Simulation summary

Compound  Symmetry  System  experiment  Theory  Result
MoW7  P-4m2  uniaxial strain ε = +1.5% along [110]  -  DFT-r2SCAN  average transverse strain -0.493 %
carbon  Fd-3m  -  volume = 5.67 Å³/atom (303 K, diffraction)  SCC-DFTB (tight binding)  average volume per atom 5.6 Å^3/atom